Simulation summary

formula  symmetry  case  method  remark  result  experiment
CdNSe₃  R-3  -  r²SCAN+D3(BJ)  -  unit cell dimension a 6.088 angstrom; cell parameter along the c axis 19.63 angstrom; crystallographic density Dx 5.746 g/cm^3; mean NN distance 2.036 angstrom; average distance between each Se atom and its closest neighbour 1.860 angstrom  -
zinc-blende BP  -  -1.6% uniaxial deformation along [001]  DFT (PBEsol)  -  strain energy 2.919 meV per atom; σ (uniaxial, tension positive) -5.029 GPa  -
NaLiBeS2  Ima2  -  r2SCAN meta-GGA  doubtful: the cell and its end members may not have kept one structure  excess enthalpy over a mechanical mixture of Ibam Na₂BeS₂ and Ibam Li₂BeS₂ 23.03 meV per atom  -
Sn₄S₂TeSe  Pm  -  r²SCAN+rVV10  -  enthalpy of formation -0.45 eV per atom  -
Ru2NiAl3  P4/mmm  on the lattice of Ru2RhAl3  optB88-vdW  -  density of states N(E) averaged over approximately EF ± 0.2 eV 0.563 states/eV per atom  -
Nb₂Mo₄IrGa  Pm  -  PET-OMAD-S (machine-learned potential)  -  lowest ω_opt(Γ) (< 0 if imaginary) 100.7 cm^-1  -
HfHgCu4  F-43m  -  MACE-MPA-0 (machine-learned potential)  -  enthalpy of formation -0.10 eV per atom  -
NiTi  P21/m  -2% uniaxial strain along [100]  DFT (PBEsol)  -  lowest ω_opt(Γ) (< 0 if imaginary) 155.1 cm^-1  -
KBaSrLa3Ca6  I4mm  -  DFT (PBEsol)  -  S-wave velocity of the polycrystalline material 1.699 km s⁻¹; elastic-constant Debye temperature TD 160.5 K  -
ZnCdHg2S4  I-4  -  HSE06 hybrid DFT  -  enthalpy of formation -0.56 eV per atom  -
In₂Ga₂PAs₃  R3m  under biaxial strain of +2% in the (10-10) plane  PET-OMAD-S (machine-learned potential)  -  average volume per atom 25.4 A^3/atom  -
Heusler ZrPd₂Al  Fm-3m  under biaxial strain of +3% in the (001) plane  MACE-MPA-0 (machine-learned potential)  -  average volume per atom 17.1 A^3/atom  -
Sc₂NbSi₂  P4/mbm  -  DFT (PBEsol)  -  lowest ω_opt(Γ) (< 0 if imaginary) 134.6 cm^-1; ρab (phonon-limited, 300 K) 37.36 uOhm cm; e-ph resistivity at 300 K (I ∥ c) 26.84 uOhm cm; electron-phonon coupling parameter 0.346; electron mean free path λ (300 K) 4.843 nm  -
ZnSnSb2  P-4m2  -  r2SCAN meta-GGA  without LO-TO splitting  highest optical phonon frequency at Γ 198 cm^-1  -
Ca₃ZnO  Pm-3m  -  r²SCAN-L  -  density of states N(E) averaged over approximately EF ± 0.2 eV 0.593 states/eV per atom  -
ordered Cd₀.₂Zn₀.₈O  I-4m2  -  DFT (PBEsol)  doubtful: the gap is so narrow that the bands may be inverted  electron effective mass m* 0.06 m_0  -
EuIr3B2  P6/mmm  -  DFT (PBEsol)  -  lowest ω_opt(Γ) (< 0 if imaginary) 94.62 cm^-1  -
GaTaO₄  Pnc2  -  HSE06 hybrid DFT  -  calculated energy gap 5.12 eV  GaTaO4 (P2/c): band gap = 4.61 eV (powder, diffuse reflectance)
Mg₃Y  Pm-3m  -  r2SCAN meta-GGA  without LO-TO splitting  highest optical phonon frequency at Γ 232 cm^-1  -
BaSrSb2O4Cl2  Amm2  -  GAM  -  longitudinal wave speed cL in a polycrystal 3.687 km s⁻¹; S-wave velocity of the polycrystalline material 1.903 km s⁻¹; elastic-constant Debye temperature TD 229.1 K  -
SnGe₂Br₆  C2/m  -  GW (G₀W₀@HSE06)  -  calculated smallest direct gap 3.258 eV  -
SiC  P-6m2  -0.5% uniaxial deformation along [11-20]  r²SCAN+rVV10  without LO-TO splitting  highest optical phonon frequency at Γ 1032 cm^-1  unstrained SiC (3-layer polytype, F-43m): highest zone-centre phonon = 795 cm⁻¹ (Raman)
B2 NiMn  Pm-3m  +4.5% uniaxial strain along [111]  MEAM (force field)  without LO-TO splitting  highest optical phonon frequency at Γ 318 cm^-1  -
TaNi5  P-62m  -3% uniaxial strain along [0001]  OFR2  -  strain energy 10.76 meV per atom; σ (uniaxial, tension positive) -9.530 GPa  -